Calculated properties

Q: What does r²SCAN give for rhombohedral Mg2Sn5S5Se2 in R3m, No. 160?
A: The density is 4.865 g/cm³, the mean distance to the nearest neighbour is 2.832 Å, the lattice constant a is 4.022 Å, the lattice constant c is 70.18 Å and the mean distance from the Sn site to its 6 nearest neighbours is 2.910 Å.

Task: estimate the WC result for CoNi2Al3 in P4/mmm (on the lattice of CoNi2Ga3).
Answer: density of states within about 0.2 eV of the Fermi level 0.463 states/eV per atom

Task: estimate the DFT-LDA result for AuS2Br in C2221.
Answer: energy of formation -0.22 eV per atom

Experiment gives Ba2BiTaO6 (R-3) a band gap of 3.2 eV (film, 40 nm, optical absorption).
Q: What does HSE give for cubic Ba2BiTaO6?
A: The theoretical band gap is 3.65 eV.